| crystal | space group | system | functional | remark | result | measured |
|---|---|---|---|---|---|---|
| HgSnCl₆ | R-3 | - | AM05 | doubtful: it includes the strain energy of another functional's geometry | E_form -0.71 eV atom⁻¹ | - |
| CdAs₂O₆ | P-31m | - | r2SCAN meta-GGA | - | arithmetic mean of the Voigt and Reuss shear moduli 70.52 GPa; Young's modulus (Voigt–Reuss–Hill average) 183.5 GPa; single-crystal elastic constant C11 352.7 GPa; single-crystal elastic constant C12 150.7 GPa; single-crystal elastic constant C13 78.50 GPa | - |
| MgCN₂ | R-3m | under uniaxial strain of +2% in the [0001] direction | r2SCAN meta-GGA | - | lowest q = 0 optical phonon frequency ν_opt (minus sign if imaginary) 254.3 cm^-1; in-plane (⊥ c) lattice thermal conductivity at 300 K 24.23 W/(m K) | - |
| In6AlSb7 | I-4m2 | - | HSE06 hybrid DFT | - | theoretical smallest direct gap 0.527 eV | - |
| 3R-WS₂ | - | - | r2SCAN+rVV10 | - | atomic volume 18.1 Å^3/atom | volume 17.74 Å³/atom (diffraction) |
| Zr₄PdAg | Cmmm | - | EAM (force field) | doubtful: it relaxed to a cell whose proportions differ from the given one's by over 8% | bulk modulus 121 GPa | - |
| Ga2SeS | R3m | +1% biaxial strain in the (0001) plane | HSE06+D3(BJ) | - | theoretical electronic band gap 1.99 eV | - |
| Hg7S3SeTe3 | R3m | - | r2SCAN0+SOC | doubtful: the k-mesh, or the interpolation on it, may be too coarse | theoretical electronic band gap 0.40 eV | - |
| Rb2MgCdF6 | Fm-3m | - | r2SCAN meta-GGA | - | E_form -3.16 eV atom⁻¹ | - |
| Ir₂Zn₃ | P-3m1 | - | LAK | - | theoretical electronic band gap 0.00 eV | - |
| Bi₂SO₆ | C2/c | - | HSE06 hybrid DFT | - | theoretical smallest direct gap 4.341 eV; hole eff. mass (directional harmonic avg.) 1.278 m_0 | - |
| La₂HfZrO₇ | Cm | under 10 GPa pressure | HSE06+BSE | - | RI at 589 nm (incl. excitons) 2.288 | - |
| RbNaPdC₂ | P3m1 | - | vdW-DF-cx | - | theoretical smallest direct gap 1.310 eV | - |
| BaPdH₆ | R-3m | - | DFT (PBEsol) | - | average electron effective mass 0.36 m_0 | - |
| Cs₂KRbPt₂C₄ | Cm | - | r2SCAN meta-GGA | without LO-TO splitting | top zone-centre optical mode 1841 cm^-1 | - |
| ordered In₀.₆Ga₀.₄As | I-4m2 | keeping the In₃Ga₂P₅ lattice | r2SCANh | - | theoretical electronic band gap 1.35 eV | - |
| VZn₃ | Cmcm | - | HSE06 hybrid DFT | - | electronic DOS in a window of about ±0.2 eV centered on the Fermi energy 0.244 states/eV per atom; DOS spin polarization near E_F -22.39 %; maximum spin magnetic moment on a single atom 1.478 μ_B | - |
| NbCoSi | P-62m | - | HSE06 hybrid DFT | - | theoretical electronic band gap 0.00 eV | - |
| AgMgSn | I4mm | - | WC | - | theoretical electronic band gap 0.00 eV | - |
| La₂CaNi₂ | Cmmm | - | DFT (PBEsol) | - | theoretical electronic band gap 0.00 eV | - |
| SrCaAl4Pt2Pb2 | Amm2 | - | DFT-LDA | - | electronic DOS in a window of about ±0.4 eV centered on the Fermi energy 0.334 states/eV per atom | - |
| SrCaZn2Si2 | P-3m1 | - | DFT-LDA | - | E_form -0.50 eV atom⁻¹ | - |
| RuCo₂Ga | Fm-3m | keeping the FeCo₂Ga lattice | HISS | without LO-TO splitting | top zone-centre optical mode 248 cm^-1 | - |
| N | P6₃/mmc | under 1 GPa pressure | HSE06+D3 | - | theoretical electronic band gap 8.85 eV | N2 (Pa-3): optical gap 8.5 eV (film, 6 K, VUV absorption) |
| Cu2SnTe3 | Imm2 | +3% biaxial strain in the (010) plane, other dimensions held | HSE12s | doubtful | theoretical smallest direct gap 0.309 eV | - |
| HfIrGe₂ | P4/nmm | - | HSE06 hybrid DFT | - | electronic DOS in a window of about ±0.2 eV centered on the Fermi energy 0.296 states/eV per atom; arithmetic mean of the Voigt and Reuss shear moduli 88.55 GPa; Young's modulus (Voigt–Reuss–Hill average) 221.6 GPa; single-crystal elastic constant C11 256.3 GPa; single-crystal elastic constant C12 118.5 GPa; single-crystal elastic constant C13 89.68 GPa | - |
| Fr₂MoAgBr₆ | Fm-3m | - | optPBE-vdW | - | theoretical electronic band gap 0.51 eV | - |
| Zr₄TiGa | P4/mmm | - | DFT (PBEsol) | - | single-crystal elastic constant C33 133.8 GPa; single-crystal elastic constant C44 47.51 GPa; Poisson's ratio (Voigt–Reuss–Hill average) 0.351; longitudinal wave speed c_L in a polycrystal 4.788 km s⁻¹; polycrystalline transverse sound velocity 2.292 km s⁻¹; elastic Debye temperature θ_D 282.5 K | - |
| Mn2CoAl | F-43m | +3% shear strain between [110] and [001] | r2SCAN meta-GGA | - | strain energy per atom 4.331 meV/atom; shear stress 3.592 GPa | - |
| BeCu2SiS4 | I-42m | - | HSE06 hybrid DFT | - | theoretical electronic band gap 2.73 eV | - |
| Ta₂WPtSe₈ | P3m1 | - | HSE06 hybrid DFT | - | electronic DOS in a window of about ±0.4 eV centered on the Fermi energy 0.421 states/eV per atom | - |
| Zr₂TiAu | P4/mmm | - | r2SCAN meta-GGA | - | ρ_ph(300 K) in the ab plane 52.90 μΩ cm; c-axis ρ_e-ph at 300 K 108.8 μΩ cm; e-ph coupling constant 0.581; mean free path l_e of conduction electrons at 300 K 2.930 nm | - |